First-principles data

In the lab, LiF (Fm-3m) shows a cohesive energy of 854.33 kJ/mol (298.15 K, atomisation enthalpy at 298 K). Within r2SCAN meta-GGA, LiF [Fm-3m] is found to have a cohesive energy of 4.40 eV atom⁻¹.

Experimentally, Ta2C (P-3m1) has a volume of 13.77 Å³/atom (293 K, diffraction). Within optB88-vdW, α-ditantalum carbide [P-3m1] is found to have a V/N of 14 Å^3/atom.

Experimentally, EuS (Fm-3m) has a bulk modulus of 61.5 GPa (NaCl-type (B1), X-ray diffraction under pressure). rock-salt europium monosulfide was studied in AM05, where its bulk modulus B_0 equals 58 GPa.

Within LAK, K2CuGa3Se6 [C2/c] is found to have a ΔE_f of -1.0 eV atom⁻¹.

cyanospinel mercuric potassium cyanide was studied in B3LYP, where its calculated VBM–CBM gap equals 7.7 eV.

In the lab, CuS (P63/mmc) shows a = 3.79, c = 16.38 Å (covellite type (B18)). covellite cupric sulfide [P63/mmc] was studied in DFT-LDA, where its lattice constant a equals 3.697 Å and its length of lattice vector c equals 16.009 Å.

Within vdW-DF3-opt2, hexagonal Ti2CS [P63/mmc] is found to have a stiffness matrix element C33 of 369 GPa, a stiffness matrix element C44 of 172 GPa and a stiffness matrix element C66 of 122 GPa.

Within PBE0, K3Cr2P3S12 [P21/c] (on the r2SCAN+rVV10 structure) is found to have a calculated minimum direct energy gap of 3.85 eV.

In the lab, PbSiO3 (P2/c) shows a volume of 14.79 Å³/atom (diffraction). monoclinic lead(II) metasilicate [P2/c] was studied in revPBE+D3, where its V/N equals 15 Å^3/atom.

Within SCAN, monoclinic CsSbSe2 [P21/c] is found to have a lattice constant a of 7.800 Å, a length of lattice vector b of 10.211 Å, a length of lattice vector c of 7.494 Å and a lattice angle β of 102.14 °.

anatase titania was studied in DFT-LDA, where its highest zone-centre mode frequency (LO/TO splitting included) equals 864 cm-1.

Measurements on C (P63/mmc) find a = 2.456, c = 6.706 Å (graphite). Within RPBE, graphite (carbon) [P63/mmc] (remark: it relaxed far from the starting structure) is found to have a lattice constant a of 2.477 Å and a length of lattice vector c of 9.804 Å.

As measured, Ag3VO4 (C2/c) has a volume of 14.55 Å³/atom (153 K, diffraction). Within DFT (PBE), monoclinic silver orthovanadate [C2/c] is found to have a V/N of 15 Å^3/atom.

As measured, YAl3(BO3)4 (R32) has a C33 of 270.9 GPa (295 K, ultrasonic pulse-echo) and a C44 of 74.9 GPa (295 K, ultrasonic pulse-echo). huntite-type yttrium aluminum borate was studied in revPBE+D3, where its stiffness matrix element C33 equals 260 GPa, its stiffness matrix element C44 equals 69.6 GPa and its stiffness matrix element C66 equals 98.8 GPa.

When CuGaSe2 (I-42d) is measured, a = 5.607, c = 10.99 Å. chalcopyrite copper gallium selenide was studied in PBE0, where its lattice constant a equals 5.644 Å and its length of lattice vector c equals 11.102 Å.

In experiments on AgAsSe2 (phase not stated), the formation enthalpy is -54.4 kJ/mol (298 K, EMF). rhombohedral AgAsSe2 [R-3m] was studied in vdW-DF2, where its ΔE_f equals -0.1 eV atom⁻¹.

In experiments on B6O (R-3m), a = 5.385, c = 12.32 Å (rhombohedral, alpha-boron related, hexagonal setting, powder X-ray diffraction). Within r2SCANh, rhombohedral hexaboron monoxide [R-3m] is found to have a lattice constant a of 5.363 Å and a length of lattice vector c of 12.261 Å.

Experimentally, SrS (Fm-3m) has a zone-centre TO phonon of 185 cm⁻¹. Within AM05, rock-salt SrS [Fm-3m] (remark: without LO-TO splitting) is found to have a highest Γ-point phonon frequency of 177 cm-1.

In the lab, Y2Ti2O7 (Fd-3m) shows a bulk modulus of 204 GPa (high-pressure X-ray diffraction). Within MS2, pyrochlore Y2Ti2O7 [Fd-3m] is found to have a bulk modulus B_0 of 201 GPa.

Experiment gives AuI (P42/ncm) a formation enthalpy of 0.2 kcal/mol, or 0.0043 eV/atom (298 K). Within SCAN, tetragonal gold monoiodide [P42/ncm] is found to have a ΔE_f of -0.1 eV atom⁻¹.

Experimentally, CrH (P63/mmc) has a bulk modulus of 248 GPa (298 K, DAC XRD compression). Within r2SCAN meta-GGA, hexagonal chromium(I) hydride is found to have a bulk modulus B_0 of 83 GPa.

delafossite palladium cobalt oxide [R-3m] was studied in HSEsol, where its ΔE_f equals -1.1 eV atom⁻¹.

When Co2B (I4/mcm) is measured, a = 5.016, c = 4.221 Å (C16 type). Within vdW-DF2, Co2B [I4/mcm] is found to have a lattice constant a of 5.021 Å and a length of lattice vector c of 4.387 Å.

Experimentally, GeS2 (Fdd2) has a = 11.66, b = 22.34, c = 6.86 Å (diffraction, on the paper's own axes). orthorhombic germanium(IV) sulfide [Fdd2] was studied in HSE06 hybrid DFT (remark: it relaxed far from the starting structure), where its lattice constant a equals 10.950 Å, its length of lattice vector b equals 22.794 Å and its length of lattice vector c equals 8.325 Å.

Measurements on CsCl (Pm-3m) find a zone-centre LO phonon of 165 cm⁻¹ (CsCl type, infrared reflectivity oscillator fit). Within r2SCANh, α-caesium chloride [Pm-3m] is found to have a highest zone-centre mode frequency (LO/TO splitting included) of 158 cm-1 and a LO phonon frequency at Γ of 158 cm-1.

monoclinic V2ZnBa2O8 [P21/c] was studied in LAK, where its ΔE_f equals -2.9 eV atom⁻¹.

In experiments on KF (Fm-3m), a = 5.35 Å (single crystal). cubic potassium fluoride [Fm-3m] was studied in optB86b-vdW, where its lattice constant a equals 5.324 Å.

hexagonal chromium gallium carbide [P63/mmc] was studied in BLYP, where its ΔE_f equals 0.0 eV atom⁻¹.

As measured, FeLuO3 (Pnma) has a = 5.215, b = 5.554, c = 7.564 Å (orthorhombic perovskite, Pbnm setting, powder XRD, on the paper's own axes). Within optB88-vdW, orthorhombic FeLuO3 [Pnma] is found to have a lattice constant a of 5.602 Å, a length of lattice vector b of 7.566 Å and a length of lattice vector c of 5.193 Å.

As measured, NaCl (Fm-3m) has a band gap of 8.5 eV (rock-salt, approximate). Within vdW-DF-cx, rock-salt NaCl [Fm-3m] is found to have a calculated minimum direct energy gap of 5.19 eV.

When MnSO4 (Cmcm) is measured, the volume is 12.09 Å³/atom (diffraction). α-manganese sulphate was studied in HSEsol, where its V/N equals 12 Å^3/atom.

As measured, Ni2SiO4 (Fd-3m) has a shear modulus of 106 GPa (spinel, single crystal, 298 K), a C11 of 366 GPa (single crystal, 293 K, Brillouin spectroscopy) and a C12 of 155 GPa (spinel, single crystal, 298 K). As measured, Ni2SiO4 (olivine, Pnma) has a Poisson's ratio of 0.29 (single crystal, 298 K, Hill average of single-crystal constants, Brillouin scattering). Within DFT (PBEsol), Ni2SiO4 [Fd-3m] is found to have a G (polycrystalline average) of 91.1 GPa, an effective isotropic Young modulus Y of 240 GPa, an isotropic Poisson ratio ν of 0.319, a stiffness matrix element C11 of 356 GPa, a stiffness matrix element C12 of 154 GPa and a stiffness matrix element C13 of 154 GPa.